DFT results

## triclinic ordered Sn0.75Ge0.25O (P1, no. 1)
MACE-MPA-0 (machine-learned potential) results
remark: doubtful: it includes the strain energy of another functional's geometry
heat of formation: -1.37 eV per atom

## rhombohedral RuTiO3 (R-3, no. 148)
DFT (r2SCAN) results
unit-cell edge length a: 5.265 Å
unit-cell parameter c: 12.98 Å
mass per unit volume: 6.297 g/cc
avg. NN distance r_NN: 1.991 Å

## hexagonal Sn2Ag2Ni (P-6m2, no. 187)
PBEsol+SOC results
electronic DOS in a window of about ±0.2 eV centered on the Fermi energy: 0.389 states/eV per atom

## tetragonal CuPd2Sc (P4/mmm, no. 123)
DFT (r2SCAN) results
electronic DOS in a window of about ±0.2 eV centered on the Fermi energy: 0.338 states/eV per atom
average electron speed at the Fermi level: 2.882 10⁵ m/s
VRH shear modulus G: 59.37 GPa
VRH-averaged elastic modulus E: 157.4 GPa
elastic stiffness coefficient c11: 211.5 GPa
elastic stiffness coefficient c12: 119.5 GPa

## Ga3PSb2 (P3m1), at 1 GPa
DFT (r2SCAN) results
ΔV/V_0: -1.583 %

## rhombohedral ordered In1.5Ga0.5O3 (R3, no. 146)
DFT (r2SCAN) results
lowest q = 0 optical phonon frequency ν_opt (minus sign if imaginary): 131.6 1/cm

## CsIn3Br4 (Cmmm)
MACE-MPA-0 (machine-learned potential) results
lowest q = 0 optical phonon frequency ν_opt (minus sign if imaginary): -48.15 1/cm

## monoclinic ordered Hg0.5Zn0.5Se0.5S0.5 (Cc, no. 9), +2.4% uniaxial strain along [010], other dimensions held
TASK results
calculated lowest direct band-gap energy E_dir: 1.312 eV

## orthorhombic ordered Sn0.125Ge0.875 (Pmm2, no. 25)
DFT (r2SCAN) results
atomic volume: 24.3 Å^3/atom

## orthorhombic AgYTeSe (Cmm2, no. 35)
DFT (r2SCAN) results
conduction-band effective mass: 0.41 mₑ

## orthorhombic ZnIr3 (Pmmm, no. 47)
hybrid DFT (HSE06) results
heat of formation: -0.03 eV per atom

## rhombohedral ordered Ga0.25Al0.75N (R-3m, no. 166)
optB86b-vdW results
calculated lowest direct band-gap energy E_dir: 3.910 eV
experiment: Ga0.25Al0.75N (alloy, wurtzite, P63mc): band gap 5.25 eV (film, 300 K, deep-UV photoluminescence)